DFT results

Formula, Symmetry, System, Method, Remark, Result, measured
ruthenium metal, Fm-3m, -, LDA, -, electronic DOS in a window of about ±0.2 eV centered on the Fermi energy 1.023 states/eV per atom; average band velocity magnitude at E_F 7.146 10⁵ m/s; Voigt–Reuss–Hill shear modulus 216.9 GPa; VRH-averaged elastic modulus E 542.4 GPa; elastic stiffness coefficient c11 553.2 GPa; elastic stiffness coefficient c12 266.1 GPa, "Ru (P63/mmc): Young's modulus 413.7 GPa (polycrystal, 293 K); Ru (hcp, P63/mmc): shear modulus 173 GPa"
PtPdSi2, Pmn2_1, uniaxial strain ε = -1.2% along [100], PBEsol, -, lattice parameter a 3.492 angstrom; b lattice parameter 5.575 angstrom; lattice parameter c 6.022 angstrom; theoretical density 10.13 g/cm3; mean nearest-neighbour (NN) spacing 2.427 angstrom; shortest Pd nearest-neighbour distance 2.418 angstrom, -
fluorite-type nickel disilicide, -, -, rSCAN, -, electronic DOS in a window of about ±0.2 eV centered on the Fermi energy 0.272 states/eV per atom; average band velocity magnitude at E_F 6.678 10⁵ m/s, -
La2Ag3Cu3Al4, Amm2, uniaxial strain ε = +1.6% along [010], LAK, -, electronic DOS in a window of about ±0.4 eV centered on the Fermi energy 0.413 states/eV per atom, -
Al7P3Sb4, R3m, -, PBEsol, doubtful, CBM effective mass 0.37 m0, -
ErPt5, P6/mmm, "[11-20] axis strained by -2.4%, remaining dimensions unchanged", PBEsol, -, mean nearest-neighbour (NN) spacing 2.684 angstrom; shortest Er nearest-neighbour distance 2.994 angstrom; maximum distance from Er to its first-shell neighbors 3.424 angstrom, -
PbGe, I-4m2, using the SnGe cell parameters, PBEsol, -, mean nearest-neighbour (NN) spacing 2.823 angstrom; mean distance between the lead site and the 6 closest atoms 2.903 angstrom, -
vanadium mononitride, P6_3mc, -, PBE, doubtful, electronic DOS in a window of about ±0.2 eV centered on the Fermi energy 0.520 states/eV per atom; average band velocity magnitude at E_F 2.246 10⁵ m/s, -
defect chalcopyrite manganese thiogallate, -, magnetic moments reversed on every other (101) plane, PBEsol, -, average volume per atom 21 Å^3/atom, MnGa2S4 (C2/c): volume 20.77 Å³/atom (diffraction)
NiPt, P-6m2, +2.4% uniaxial strain along [0001], PET-OMat-S (machine-learned potential), -, average volume per atom 14 Å^3/atom, -
CsRbZrF6, P-3m1, "[1-100] axis strained by +1.5%, remaining dimensions unchanged", r2SCAN, -, CBM effective mass 4.20 m0, -
lithium bromide, -, two-dimensional (2D) nanosheet, PBEsol, -, mean nearest-neighbour (NN) spacing 2.516 angstrom; vertical height h between the lowest and highest atoms 3.076 angstrom; shortest Li nearest-neighbour distance 2.516 angstrom; maximum distance from Li to its first-shell neighbors 2.598 angstrom, -
CuMnV2Se7, C2, on the lattice of CuMnV2S7, vdW-DF-C09, -, electronic DOS in a window of about ±0.4 eV centered on the Fermi energy 0.609 states/eV per atom; spin polarization ratio near the Fermi energy 8.63 %; highest spin moment of any atom 2.787 μ_B, -
AuCuSn8, C222, -, PET-OMat-S (machine-learned potential), -, lowest optical phonon frequency at Γ (imaginary shown as negative) 35.33 cm⁻¹, -
silicon dioxide, C2/c, -, LDA, -, average volume per atom 14 Å^3/atom, volume 17.22 Å³/atom (diffraction)
4H-silicon carbide, -, -3.6% (0001) biaxial strain, PET-OMAD-S (machine-learned potential), -, energy difference ΔE with respect to the unstrained lattice 51.27 meV/atom; mean in-plane stress σ_∥ (positive = tensile) -23.47 GPa, -
yttrium monophosphide, Fm-3m, -, MACE-MPA-0 (machine-learned potential), -, average volume per atom 23 Å^3/atom, volume 22.57 Å³/atom (diffraction)
CoPtPdMn, Pmmm, -, r2SCAN, -, net magnetic moment μ 0.0 μB per atom, -
LiGaS2, P-3m1, +1.5% biaxial strain in the (0001) plane, PET-OMAD-S+D3(BJ) (machine-learned potential), -, average volume per atom 16 Å^3/atom, unstrained LiGaS2 (Pna21): volume 20.01 Å³/atom (diffraction)
GaB4N3As2, R3m, -, PET-MAD-S 1.6 (machine-learned potential), -, elastic stiffness coefficient c44 82.51 GPa, -
gallium(III) nitride, P6_3/mmc, -, PBEsol, -, theoretical density 7.212 g/cm3; mean nearest-neighbour (NN) spacing 2.129 angstrom; lattice parameter a 2.971 angstrom; lattice parameter c 5.044 angstrom; smallest separation between any gallium atom and another atom 2.129 angstrom, "GaN (wurtzite, P63mc): density 6.15 g/cm³"
Ag3Zn3Sn2, Pmm2, -, PET-OMat-S (machine-learned potential), -, lowest optical phonon frequency at Γ (imaginary shown as negative) 25.20 cm⁻¹, -
Ru2Co, Fmmm, -, PBEsol, -, calculated band gap 0.0 eV, -
Ba2OI2, Cmmm, uniaxial strain ε = -2% along [010], PBE, -, lattice parameter a 6.248 angstrom; b lattice parameter 14.70 angstrom; lattice parameter c 3.897 angstrom; theoretical density 5.053 g/cm3; mean nearest-neighbour (NN) spacing 3.067 angstrom; shortest Ba nearest-neighbour distance 2.621 angstrom, -
ordered Ta0.5Nb0.5B, R-3m, -, vdW-DF-cx, doubtful: it includes the strain energy of another functional's geometry, E_f -0.7 eV atom⁻¹, -
ordered Sn0.4Ge0.6, Cm, -, PBEsol, -, E_f 0.0 eV atom⁻¹, -
Cd4Mg2S3Se3, P3m1, -, HSE06, -, calculated lowest direct bandgap 2.195 eV, -
titania, P3_221, using the GeO2 cell parameters, PBEsol, doubtful, CBM effective mass 3.60 m0, "unstrained TiO2 (anatase, I41/amd): electron mass 1 m_e (approximate)"
SnSiC2, P3m1, -2.4% biaxial strain in the (0001) plane, HSE06, -, calculated lowest direct bandgap 2.260 eV, -
Li2CuAs, Fm-3m, -, r2SCAN, -, calculated band gap 0.0 eV, -
ordered Ge0.5Si2.5N4, Pm, +2% (001) biaxial strain, r2SCAN, -, lattice parameter a 7.816 angstrom; b lattice parameter 2.994 angstrom; lattice parameter c 7.640 angstrom; theoretical density 3.512 g/cm3; mean nearest-neighbour (NN) spacing 1.745 angstrom; shortest N nearest-neighbour distance 1.713 angstrom, -
Na2HCl, R-3m, -2.4% biaxial strain in the (0001) plane, PBEsol, -, total (electronic + ionic) dielectric constant 8, -